First-principles data

Crystal	Symmetry	System	Theory	Remark	Result	lab value
ScYN2	No. 123	(110) surface plane, film thickness 14.1 Å	DFT-PBEsol	-	surface energy 1.0 J/m2	-
Hf3O8	No. 65	-	DFT-PBE	doubtful	N(E) within ~0.4 eV of EF 1.138 states/eV per atom	-
IrSbTe	No. 29	(100) surface plane, film thickness 6.4 Å	DFT-PBE	-	conduction band minimum below the vacuum level 4.4 eV	-
Pb4CdSnTe6	No. 164	In replacing Pb (site 2 of 2), site fraction 1/12	DFT-PBE	-	substitution energy E_sub 0.4 eV	-
SnSi2Ge3	No. 8	neutral Sn self-interstitial, pure-element reservoirs, 36-atom supercell	MACE-MPA-0 (machine-learned potential)	-	E_form 2.6 eV	-
InAl2GaO6	No. 8	-	DFT-PBE	-	calculated band gap 2.8 eV	-
Cs2O	Pnnm	(001) surface, 4.2 Å film	PBEsol+D3	-	surface energy 0.3 J/m2	-
zinc-blende BP	-	(110) surface plane, film thickness 7.9 Å	SCAN	-	conduction band minimum below the vacuum level 5.1 eV	-
MgCdZnO3	P-3m1	neutral Mg vacancy, 48-atom cell	DFT-PBE	-	calculated gap between the highest occupied and lowest unoccupied levels 0.000 eV	-
Sb4S3Te3	No. 2	neutral Te vacancy (3-fold site), pure-element reservoirs, 30-atom supercell	LAK	doubtful: it includes the strain energy of another functional's geometry	E_form 0.3 eV	-
MnSnGe	No. 129	(100) surface plane, film thickness 6.5 Å	WC	not the ground state	calculated band gap 0.0 eV	-
LiSrAl3P4	No. 215	-	DFT-PBEsol	-	cell volume per atom 22 Å³/atom	-
PbTiCl3I3	No. 143	-	DFT-PBE	-	directionally averaged hole effective mass (harmonic mean) 1.496 m₀	-
NiV2O6	No. 12	-	rev-vdW-DF2	-	cell volume per atom 12 Å³/atom	NiV2O6 (P-1): volume 10.88 Å³/atom (diffraction)
Nb2As3P	No. 12	(100) surface plane, film thickness 9.2 Å	MACE-MPA-0 (machine-learned potential)	-	surface energy 0.9 J/m2	-
ilmenite-type MgSnO3	-	(11-20) surface plane, film thickness 5.3 Å	CHGNet 0.3.0 (machine-learned potential)	-	surface energy 1.0 J/m2	-
GeSiO4	P21	-	SevenNet-0 (machine-learned potential)	-	arithmetic mean of the Voigt and Reuss shear moduli 28.55 GPa; VRH Young's modulus 51.50 GPa; ν_VRH -0.098; polycrystalline longitudinal sound velocity 4.221 km s⁻¹; transverse sound velocity vt of the polycrystalline aggregate 3.115 km s⁻¹; Debye temperature derived from elastic moduli 400.6 K	-
Sn2BiSb3Te8	No. 6	-	GLLB-SC	-	directionally averaged hole effective mass (harmonic mean) 0.071 m₀	-
Ti4O5	No. 87	-	r2SCAN+D3(BJ)-ATM	-	cell volume per atom 10 Å³/atom	-
CaZrNP	No. 160	(11-20) surface plane, film thickness 7.1 Å	DFT-PBE	-	average nearest-neighbor distance ⟨dNN⟩ 2.251 Å; film thickness (nucleus to nucleus) 6.454 Å; smallest interatomic separation 2.015 Å	-
InGaPAs	No. 31	-	SCAN	-	cell volume per atom 24 Å³/atom	-
AuInSn	C2/m	-	DFT-r2SCAN	-	E_f -0.1 eV/atom	-
fcc Sn	-	(110) surface plane, film thickness 8.4 Å	DFT (LDA)	-	WF 4.3 eV	Sn (β, I41/amd): work function 4.39 eV (photoelectric threshold)
C15 HfZn2	-	-	DFT-PBE	doubtful: the average over energy may be far from the value at the Fermi level itself, and can even change the other way	N(E) within ~0.4 eV of EF 0.906 states/eV per atom	-